Calculated properties

Compound	Symmetry	System	Theory	Remark	Result	measured
Al6TaTi	#65	-	r2SCAN	-	volume per atom 15.6 Å³ per atom	-
H12CrAs4Cl2I	#12	-	PBEsol	-	mass per unit volume 2.441 g/cm³; mean NN distance 1.700 Å; unit cell dimension a 10.73 Å; unit-cell edge length b 9.478 Å; c lattice constant 8.040 Å; conventional unit cell angle β 110.8 degrees	-
ZrZnK2O4	#216	pressure: 6 GPa	PET-MAD-S 1.6 (machine-learned potential)	-	volume per atom 20.1 Å³ per atom	-
Sn2GaCuO6	#146	-	LDA+U	doubtful	average DOS within approximately ±0.2 eV of the Fermi level 0.095 states/eV per atom	-
PbYPI2	#187	pressure: 6 GPa	PBE+D3(BJ)	-	volume per atom 33.9 Å³ per atom	-
cubic silicon nitride	-	under biaxial strain of -1% in the (001) plane	CHGNet 0.3.0 (machine-learned potential)	-	strain energy per atom 2.343 meV atom⁻¹; mean biaxial stress (tension positive) -4.623 GPa	-
cubic perovskite CsCdF3	Pm-3m	-	PBEsol+D3(BJ)	-	volume per atom 17.5 Å³ per atom	-
rock-salt silver chloride	-	under biaxial strain of +0.8% in the (111) plane	PBE	-	volume per atom 22.2 Å³ per atom	unstrained AgCl (Fm-3m): volume 21.33 Å³/atom (diffraction)
rock-salt InN	Fm-3m	-	PBE	-	longitudinal sound velocity v_l (polycrystalline) 5.907 km/s; polycrystalline transverse sound velocity 3.404 km/s; Debye temperature derived from elastic moduli 479.1 K	InN (P63mc): Debye temperature 660 K (298 K)
TaNb3P4	R-3m	-	optB88-vdW	doubtful: it includes the strain energy of another functional's geometry	ΔH_f -0.58 eV/atom	-
SnTiBa2O6	#123	-	SevenNet-l3i5 (machine-learned potential)	-	ΔH_f -2.63 eV/atom	-
BiSnSbS4	#119	pressure: 1 GPa	optB88-vdW	-	volume per atom 26.2 Å³ per atom	-